Bi3SbTe6 (space group R3m, rhombohedral) (under biaxial strain of +2% in the (0001) plane, other dimensions fixed) was studied in MACE-MPA-0+D3(BJ) (machine-learned potential), where its strain energy per atom equals 7.315 meV per atom and its avg. in-plane stress (+ = tension) equals 1.678 GPa.
Within MACE-MPA-0 (machine-learned potential), Ti7Ru3Al4 (space group P4mm, tetragonal) (remark: without LO-TO splitting) is found to have a highest Γ-point phonon frequency of 319 cm⁻¹.
Within GGA-PBE, LaMnSi (space group P4/nmm, tetragonal) (FM state) is found to have a net magnetization of 0.60 μB per atom. When LaMnSi (PbFCl type, P4/nmm) is measured, the saturation moment per atom is 0.08 μB.
Within GGA-PBE, Mn2CoNiSb2 (space group R3m, rhombohedral) (+0.8% (11-20) biaxial strain) is found to have a maximum atom-resolved spin moment of 3.516 Bohr magnetons, a strain energy per atom of 1.196 meV per atom and an avg. in-plane stress (+ = tension) of 1.484 GPa.
Within GGA-PBEsol, LaZn3C2 (space group P6/mmm, hexagonal) (remark: doubtful) is found to have a DOS within ~0.2 eV of E_F of 0.350 states/eV per atom.
RbAuO2 (space group Cmcm, orthorhombic) was studied in revPBE, where its volume equals 24.7 A^3/atom. As measured, it has a volume of 20.89 Å³/atom (diffraction).
L12 TiPt3 (space group Pm-3m, cubic) was studied in rSCAN, where its mean magnitude of the group velocity on the Fermi surface equals 2.765 10⁵ m/s, its G_H equals 115.8 GPa, its Young's modulus E in the Hill approximation equals 302.1 GPa, its second-order elastic constant C11 equals 365.9 GPa, its second-order elastic constant C12 equals 204.0 GPa and its second-order elastic constant C44 equals 147.1 GPa.
Within r²SCAN, TaNb4N5 (space group Cm) is found to have a shortest N nearest-neighbour distance of 2.215 Å and a longest N bond length in the first coordination shell of 2.246 Å.
Within LDA, YAlO3 (space group R32, rhombohedral) (-3% strain along the [0001] axis, no transverse cell relaxation) is found to have an electron band mass of 0.50 m₀.
Within GGA-PBEsol, La2Se2HI (space group Pmm2, orthorhombic) (+2% (100) biaxial strain) is found to have a cell parameter a of 3.978 Å, a unit-cell edge length b of 4.179 Å, a unit cell dimension c of 9.848 Å, a density ρ of 5.717 g cm⁻³, a ⟨d_NN⟩ of 2.692 Å and a shortest La nearest-neighbour distance of 2.264 Å.
hcp Cu (space group P63/mmc, hexagonal) (+2% (11-20) biaxial strain) was studied in MACE-MPA-0 (machine-learned potential) (remark: without LO-TO splitting), where its highest Γ-point phonon frequency equals 216 cm⁻¹.
Within PET-OMat-S (machine-learned potential), NaHgCl2 (space group P4/mmm) is found to have a ΔH_f of -1.15 eV/atom.
WSeTe (space group Pm, monoclinic) (-1% (001) biaxial strain) was studied in optB88-vdW, where its volume equals 24.4 A^3/atom.
Within GGA-PBEsol, CuCo2O2S2 (space group Imma, orthorhombic) (ε_[001] = +1%, uniaxial) is found to have a cell parameter a of 5.843 Å, a unit-cell edge length b of 6.477 Å, a unit cell dimension c of 8.534 Å, a density ρ of 5.707 g cm⁻³, a ⟨d_NN⟩ of 2.020 Å and a shortest Cu nearest-neighbour distance of 2.066 Å.
HfZr3O8 (space group P-4m2, tetragonal) (+1.5% (001) biaxial strain) was studied in GGA-PBEsol, where its cell parameter a equals 3.632 Å, its unit cell dimension c equals 10.27 Å, its density ρ equals 7.112 g cm⁻³, its ⟨d_NN⟩ equals 2.086 Å, its shortest O nearest-neighbour distance equals 2.078 Å and its longest O bond length in the first coordination shell equals 2.089 Å.
Within r²SCAN, tetragonal WO3 (space group P4/nmm, tetragonal) is found to have a G_H of 99.76 GPa, a Young's modulus E in the Hill approximation of 251.9 GPa, an energy per atom referenced to the P-421m structure of 4.12 meV per atom, a Poisson's ratio (Hill) of 0.262 and a longitudinal wave velocity of the polycrystalline aggregate of 6.714 km/s.